DFT results

- InN: optB88-vdW (remark: without LO-TO splitting) maximum zone-center phonon frequency (no LO-TO splitting) 545 1/cm; vs experimental value: InN (F-43m): highest zone-centre phonon 457 cm⁻¹ (film, Raman scattering)
- green phase BaGd$_{2}$CuO$_{5}$: revPBE lattice constant a 12.444 Å, b-axis length 5.798 Å, c-axis lattice parameter 7.410 Å; vs experimental value: a = 12.321, b = 5.724, c = 7.226 Å (diffraction, on the paper's own axes)
- tetragonal LaOCl in P4/nmm: r2SCAN+D4 lattice constant a 4.109 Å, c-axis lattice parameter 6.913 Å; vs experimental value: a = 4.119, c = 6.883 Å (298 K)
- UAl3 in Pm-3m: PBE+D3 lattice constant a 4.220 Å; vs experimental value: a = 4.266 Å (AuCu3 type, made by interdiffusion of Al into U)